Simulation summary

1. Fe2NF [R-3m]: MACE-MPA-0 (machine-learned potential) average volume per atom 13.2 Å3/atom
2. Ag₂La [Imma], (010) biaxial strain, ε = +2%: r²SCAN average volume per atom 24.6 Å3/atom
3. LiPd [P-6m2]: GGA-PBEsol average volume per atom 13.5 Å3/atom; vs measured: volume = 13.70 Å³/atom (diffraction)
4. K2TaNbO6 [R3m], at 6 GPa: SevenNet-l3i5 (machine-learned potential) average volume per atom 12.8 Å3/atom
5. PtTiSi [Pnma]: GGA-PBEsol average volume per atom 14.5 Å3/atom
6. SnO2 [P3121]: GGA-PBEsol average volume per atom 16.8 Å3/atom; vs measured: SnO2 (P42/mnm): volume = 11.91 Å³/atom (diffraction)
7. beta-AlCo, at a pressure of 5 GPa: GGA-PBE average volume per atom 11.3 Å3/atom
8. TiO₂ [Fd-3m], (001) biaxial strain, ε = +2.4%: GGA-PBEsol average volume per atom 24.4 Å3/atom; vs measured: unstrained TiO2 (P42/mnm): volume = 10.39 Å³/atom (300 K, diffraction)
9. Ga₂GeSiO₇ [Cm]: GGA-PBEsol average volume per atom 11.0 Å3/atom
10. TiTaSi₂ [R-3m]: GGA-PBEsol average volume per atom 16.3 Å3/atom
11. LuYSi₂O₇ [C2], at a pressure of 1.5 GPa: PET-OMat-S (machine-learned potential) average volume per atom 12.9 Å3/atom
12. AlNiLu₂O₆ [P4/mmm], at a pressure of 4.5 GPa: PET-OMat-S (machine-learned potential) average volume per atom 9.9 Å3/atom
13. InB₃N₃As [Pmm2], at a pressure of 2 GPa: DFT-LDA average volume per atom 15.6 Å3/atom
14. PbZn6S7 [R3m]: r²SCAN average volume per atom 21.2 Å3/atom
15. In4Se3S [Cm], +1.5% biaxial strain in the (100) plane: PBE+D3(BJ) average volume per atom 29.1 Å3/atom
16. OsNbCo₂O₇ [Cc]: PBE+U average volume per atom 13.2 Å3/atom
17. IrCo [R-3m], +2.4% uniaxial strain along [0001]: MACE-MPA-0 (machine-learned potential) average volume per atom 13.2 Å3/atom
18. Ca₃AsSb [Pm-3m], [110] axis strained uniaxially by +2.4%: rSCAN average volume per atom 33.2 Å3/atom
19. SnMg₂SiO₆ [R3], (0001) biaxial strain, ε = +1.5%: SevenNet-0 (machine-learned potential) average volume per atom 10.6 Å3/atom
20. Ni₂GeSi [P2₁], (001) biaxial strain, ε = +1%: PET-OMat-S (machine-learned potential) average volume per atom 12.4 Å3/atom
21. ZrC [R-3m]: PET-OMAD-S (machine-learned potential) average volume per atom 16.6 Å3/atom; vs measured: ZrC (Fm-3m): volume = 12.98 Å³/atom (298 K, diffraction)
22. MnFeBiSrO₆ [R3]: PET-OMat-S (machine-learned potential) average volume per atom 12.1 Å3/atom
23. WTaCN [R3m]: GGA-PBEsol average volume per atom 10.7 Å3/atom
24. CdBaPF [P4/nmm], (001) biaxial strain, ε = +1.5%: DFT-LDA average volume per atom 21.1 Å3/atom